First-principles data

Calculations on Sr2MgSn in Fm-3m with r2SCAN yield a volume per atom of 33.6 Å³/atom.
Calculations on Cs2RbGdF6 in Fm-3m with r2SCAN yield a volume per atom of 23.1 Å³/atom.
Calculations on Eu2Sn in P63/mmc with r2SCAN yield a volume per atom of 32.2 Å³/atom.
With r2SCAN+rVV10, we obtain for SrSe in R3m a volume per atom of 30.6 Å³/atom. In experiments on SrSe (Fm-3m), the volume is 30.23 Å³/atom (diffraction).
With r2SCAN, we obtain for Dy4Ni10Ga21 in C2/m a volume per atom of 15.0 Å³/atom.
Calculations on TiVMn in Amm2 with r2SCAN yield a volume per atom of 14.2 Å³/atom.
Calculations on SrPt2CuAl in I-4m2 with r2SCAN yield a volume per atom of 19.2 Å³/atom.
Calculations on RhGeRuO6 in P42nm with r2SCAN yield a volume per atom of 10.1 Å³/atom.
With r2SCAN, we obtain for Zr2Pd9Ga in P4/mmm a volume per atom of 15.6 Å³/atom.
With r2SCAN+rVV10, we obtain for C9H4Br3N in P21/c a volume per atom of 13.6 Å³/atom.
With r2SCAN+rVV10, we obtain for Pb3Pa2Se8 in C2/m a volume per atom of 31.4 Å³/atom.
Calculations on K3Y3PuSe8 in R-3m with r2SCAN+rVV10 yield a volume per atom of 30.4 Å³/atom.
With r2SCAN, we obtain for YGa4 in P21/m a volume per atom of 19.6 Å³/atom.
Calculations on RbAgSe in P-6m2 with r2SCAN+rVV10 yield a volume per atom of 29.0 Å³/atom.
Calculations on Sr5GaSi2 in I4/mcm with r2SCAN yield a volume per atom of 33.6 Å³/atom.
Calculations on Ti5PtZn4 in P4/mmm with r2SCAN yield a volume per atom of 15.4 Å³/atom.
With r2SCAN, we obtain for Ca3Ag2Al in P4/mmm a volume per atom of 25.3 Å³/atom.
Calculations on Li2ZrI6 in R-3 with r2SCAN+rVV10 yield a volume per atom of 34.0 Å³/atom.
Calculations on ScAlO3 in R-3 with r2SCAN yield a volume per atom of 10.0 Å³/atom. Experimentally, ScAlO3 (Pnma) has a volume of 9.30 Å³/atom (293 K, diffraction).
Calculations on La3Mg5Ag2 in P4/mbm with r2SCAN yield a volume per atom of 26.7 Å³/atom.
Calculations on BaAl2Si2 in Cmcm with r2SCAN yield a volume per atom of 24.0 Å³/atom. When BaAl2Si2 (Pnma) is measured, the volume is 23.17 Å³/atom (90 K, diffraction).
With r2SCAN, we obtain for DyAl2Si2 in P-3m1 a volume per atom of 19.9 Å³/atom. When DyAl2Si2 (P-3m1) is measured, the volume is 19.93 Å³/atom (diffraction).
With r2SCAN, we obtain for Y3Pd2Au3 in P-62m a volume per atom of 21.2 Å³/atom.
Calculations on CoNi2Ir3 in C2/m with r2SCAN yield a volume per atom of 12.8 Å³/atom.
Calculations on Na2Mn2TaSe6 in C2/m with r2SCAN yield a volume per atom of 23.6 Å³/atom.
With r2SCAN, we obtain for NaLa3SiS7 in P63 a volume per atom of 23.0 Å³/atom.
Calculations on CoNi2Pt in Pmm2 with r2SCAN yield a volume per atom of 12.0 Å³/atom.
With r2SCAN+rVV10, we obtain for Rb3Y2ThS6 in C2/m a volume per atom of 27.4 Å³/atom.
Calculations on Gd2AgAl3 in R-3m with r2SCAN yield a volume per atom of 20.5 Å³/atom.
With r2SCAN+rVV10, we obtain for La5IrS4 in I4/m a volume per atom of 25.9 Å³/atom.
Calculations on Nb10Ga3Sn3 in Fmm2 with r2SCAN yield a volume per atom of 18.0 Å³/atom.
Calculations on Rb2LaPaS4 in P2/m with r2SCAN+rVV10 yield a volume per atom of 29.0 Å³/atom.